Calculated properties

## Gd2O3(0001) slab (R-3c), 5.0-Å-thick slab
PBEsol results
net spin moment: 2.80 μ_B/atom

## ordered Ga0.6Al0.4P(010) slab (Cm), 3.8-Å-thick slab
PBE+D4 results
remark: doubtful: it includes the strain energy of another functional's geometry
E_surf: 0.95 J/m2

## GeSc2Se2Te2(010) slab (Imm2), 8.5-Å-thick slab
PBEsol results
conduction band minimum below the vacuum level: 4.24 eV

## Al2InSc3Sb6 (P4mm), neutral Al vacancy (site 1 of 2), simulation box of 48 atoms
LDA results
density of electronic states g(E) within roughly 0.4 eV on either side of the Fermi level: 0.456 states/eV per atom

## CoFeMo2Cr2B4 (P2/m)
PBEsol results
net spin moment: 0.21 μ_B/atom

## Ga2SeS, sheet
MS2 results
remark: doubtful
conduction band minimum below the vacuum level: 3.74 eV

## ZrHfN (Cmmm)
PBEsol results
density of electronic states g(E) within roughly 0.2 eV on either side of the Fermi level: 0.461 states/eV per atom

## SrH4O3 (Pmc21), substitutional Ba on the Sr site, 1 in every 4 substituted
LDA results
substitution energy: 0.36 eV

## ordered In0.5Ga0.5S (R3m), two-dimensional structure, thickness 1 layer
PBE+D3(BJ) results
E_f: -0.59 eV per atom

## alpha-Ti(0001) slab, 13.9-Å-thick slab
PW91 results
remark: doubtful: it includes the strain energy of another functional's geometry
E_surf: 1.95 J/m2
experimental value: Ti (P63/mmc): mean surface energy 1.7 J/m²

## Ru2YSi2 (I4/mmm), neutral Ru antisite on the Y site, simulation box of 25 atoms
r²SCAN results
density of electronic states g(E) within roughly 0.4 eV on either side of the Fermi level: 0.487 states/eV per atom

## MoZrN2 (P-6m2)
PBEsol results
density of electronic states g(E) within roughly 0.4 eV on either side of the Fermi level: 0.426 states/eV per atom

## zinc-blende GaN (F-43m), Fe substituting for Ga, 1 in 16
PBEsol results
net magnetic moment of the simulation cell (spin only): 5.001 Bohr magnetons
highest spin moment of any atom: 3.701 Bohr magnetons

## BiAgBa (P63/mmc)
r²SCAN results
lattice parameter a: 4.983 Å
unit-cell parameter c: 9.347 Å
experimental value: a = 4.942, c = 9.125 Å (293 K, diffraction)

## TiNiO2Br2 (Pmm2), two-dimensional structure, thickness 1 layer
rev-vdW-DF2 results
net spin moment: 0.33 μ_B/atom

## Al2CoRu(110) slab (P4/mmm), 10.3-Å-thick slab
r2SCAN+rVV10 results
density of electronic states g(E) within roughly 0.2 eV on either side of the Fermi level: 0.693 states/eV per atom

## Al3CuGd(100) slab (I4mm), 6.2-Å-thick slab
PBEsol results
mean nearest-neighbour distance: 2.547 Å
separation of the film's two opposite outermost atomic planes: 4.476 Å
separation of the closest pair of atoms: 2.319 Å

## orthorhombic MgGeN2 (Pna21), (010) surface, 10.0 Å film
PBEsol results
E_vac − E_VBM: 5.52 eV

## Sn4GeC3 (P-43m)
r²SCAN results
G_VRH: 63.58 GPa
E_VRH: 158.1 GPa
highest Γ-point phonon frequency of the simulation cell: 525.6 cm⁻¹
E_mix (ref. SnGe and SnC, both F-43m): 230.1 meV/atom

## Ga2CdPdSr(100) slab (P4/nmm), 4.4-Å-thick slab
PBE results
E_vac − EF: 3.05 eV

## AlCuTa2(110) slab (Pmmm), 9.3-Å-thick slab
LDA (VWN) results
computed band-gap energy: 0.00 eV

## Pd3CoGe2Si2 (Pm)
RPBE results
density of electronic states g(E) within roughly 0.4 eV on either side of the Fermi level: 0.323 states/eV per atom

## tetragonal InAgSe2(110) slab, 8.8-Å-thick slab
HSE06 results
E_vac − E_VBM: 6.24 eV

## Nb4CN3 (Cm), neutral Nb vacancy (next to 3 C and 3 N), simulation box of 24 atoms
PBE results
mean radial displacement of the defect's first coordination shell (positive outward): 0.140 Å
maximum atomic displacement in the host lattice: 0.152 Å

## zinc-blende GaAs (F-43m), substitutional Fe on the Ga site, 1 in every 27 substituted
PBEsol results
remark: doubtful: the moment doesn't fit the electron count, so bands are partly filled on this k-mesh
computed energy gap between occupied and unoccupied states: 0.000 eV

## GeBiSbTe4 (R3m), two-dimensional structure, thickness 1 layer
TPSS results
remark: doubtful: it includes the strain energy of another functional's geometry
E_f: -0.16 eV per atom

## Ga2InAs3(010) slab (Imm2), 18.3-Å-thick slab
LDA results
E_vac − E_VBM: 5.04 eV

## IrTiO4(010) slab (Cmmm), 6.5-Å-thick slab
LDA results
remark: doubtful: it includes the strain energy of another functional's geometry
E_surf: 1.25 J/m2

## hcp Co (P63/mmc), (0001) surface, 17.8 Å film
PBE+D2 results
computed band-gap energy: 0.00 eV
experimental value: bulk Co (P63/mmc): band gap 0 eV (a metal, no gap)

## Hf5C3N2 (R-3m)
r²SCAN results
lattice parameter a: 3.254 Å
unit-cell parameter c: 39.80 Å

## NaCl-type HfC
rev-vdW-DF2 results
remark: doubtful: it includes the strain energy of another functional's geometry
E_f: -1.07 eV per atom
experimental value: formation enthalpy -230.1 kJ/mol, or -1.192 eV/atom (298 K)

## Ga2Cu2S3Se (C2)
PBE results
remark: doubtful: it includes the strain energy of another functional's geometry
E_f: -0.54 eV per atom